Within DFT (PBEsol), Ta2W2Ru in I4/mmm (remark: without LO-TO splitting) is found to have a highest zone-center phonon frequency of 204 cm-1. Hg3PI3 in Pm was studied in HSE06 hybrid DFT, where its theoretical band gap equals 1.56 eV. ScV2B6 in P6/mmm (P6/mmm order with 50% unlike pairs) was studied in PET-OMat-S (machine-learned potential), where its volume equals 8.5 Å³/atom. BiBr3 in P21/c was studied in r2SCAN+D3(BJ), where its mean electron effective mass equals 0.67 m_e. NbWCu2Rh2 in Imm2 was studied in DFT (PBEsol), where its lowest optical phonon at the zone centre (negative if imaginary) equals -70.18 cm⁻¹. Within HSE06 hybrid DFT, Hf5SnN8 in F-43m is found to have a formation energy of -1.40 eV/atom. Within r2SCAN+D3(BJ), Hf4SnS3Se7 in P3m1 (-1.6% uniaxial strain along [1-100]) is found to have a theoretical band gap of 0.41 eV. Within rVV10, C2N2S3 in Pnma is found to have a bulk modulus of 14 GPa. Within r2SCAN meta-GGA, Y3O in P6_322 is found to have a bulk modulus of 67 GPa. H2InCl5 in P1 was studied in rev-vdW-DF2, where its volume equals 23.7 Å³/atom. silver niobium oxide (AgNbO3) in C2/m was studied in TM, where its theoretical band gap equals 1.87 eV. When AgNbO3 (phase not stated) is measured, the band gap is 2.86 eV. Within r2SCAN meta-GGA, Ag7Al2 in P-3m1 is found to have a density of states within about 0.2 eV of the Fermi level of 0.270 states/eV per atom. Ga2PtNiN in P4/mmm (at 10 GPa) was studied in DFT-LDA, where its theoretical band gap equals 0.00 eV. Cu2Sn2PBi3 in C2 was studied in HSE06 hybrid DFT (remark: doubtful: it includes the strain energy of another functional's geometry), where its formation energy equals 0.09 eV/atom. Within PBEsol+DMFT, MnFeGe in Pmmn (at 2 GPa) is found to have a largest lasting moment of a d shell in the paramagnet of 2.953 μB and a largest instantaneous moment of a d shell of 3.247 μB. GdFeGe2 in Cmcm was studied in HSE06 hybrid DFT (remark: doubtful: it relaxed to a cell whose proportions differ from the given one's by over 8%), where its net magnetic moment equals 2.50 μB/atom. Within DFT (PBEsol), Co5Cu4 in I4/mmm is found to have a net magnetic moment of 0.90 μB/atom. Al2LaSi2 in P4/mmm was studied in HSE12s (remark: doubtful), where its density of states within about 0.2 eV of the Fermi level equals 0.370 states/eV per atom. Within DFT (PBEsol), RbSc5Te8 in C2/m (-1% uniaxial strain along [100]) (remark: doubtful: the gap is so narrow that the bands may be crossed or inverted) is found to have a theoretical band gap of 0.11 eV. AgSmSe2 in R-3m was studied in DFT (PBEsol), where its formation energy equals -1.07 eV/atom. Hf6C2B in P-31m (P-31m order with 67% unlike pairs) was studied in r2SCAN meta-GGA, where its theoretical band gap equals 0.00 eV. C12H18Cd2Cl4N6S2 in P-1 was studied in PBEsol+D3 (remark: doubtful), where its hole mass (harmonic mean over directions) equals 5.313 m_e. Within DFT (PBEsol), CaCr2O5 in P2_1/m (remark: not the ground state) is found to have a net magnetic moment of 0.01 μB/atom. Within r2SCAN meta-GGA, LuVNO in P4/mmm (+4.5% biaxial strain in the (001) plane, other dimensions held) is found to have a theoretical band gap of 1.09 eV. Y2GaAlN4 in C2/m (+1% uniaxial strain along [010], other dimensions held) was studied in HSE06 hybrid DFT, where its mean distance to the nearest neighbour equals 2.209 Å, its shortest distance from N to its first shell of neighbours equals 2.140 Å and its longest distance from N to its first shell of neighbours equals 2.360 Å. ordered Ga0.75Al0.25As in P3m1 was studied in MACE-MPA-0 (machine-learned potential), where its volume equals 23.7 Å³/atom. Within MACE-MPA-0 (machine-learned potential), BaCoC2O6 in R-3m (remark: without LO-TO splitting) is found to have a highest zone-center phonon frequency of 1381 cm-1. HfZrVTe6 in Cm (spins alternating (110) planes) was studied in r2SCAN+D3(BJ), where its density of states within about 0.4 eV of the Fermi level equals 0.425 states/eV per atom, its largest spin moment on one atom equals 1.862 μB and its spin polarisation near the Fermi level equals 2.29 %. SnZnSSe in P3m1 (+3% biaxial strain in the (0001) plane) was studied in evGW0@r2SCAN, where its theoretical band gap equals 1.42 eV. Within r2SCAN meta-GGA, Mg2ZnCoF8 in P-1 (+1.12% shear strain between [100] and [001]) is found to have a mean distance to the nearest neighbour of 1.984 Å, a shortest distance from Co to its first shell of neighbours of 1.991 Å and a longest distance from Co to its first shell of neighbours of 2.065 Å. C4H6N4O3S2 in P-1 was studied in r2SCAN+D4, where its volume equals 10.5 Å³/atom. As measured, it has a volume of 10.81 Å³/atom (100 K, diffraction). Within DFT (PBEsol), MnCoFe2 in P4/mmm (+0.75% uniaxial strain along [001]) is found to have a mean transverse strain of -0.318 %.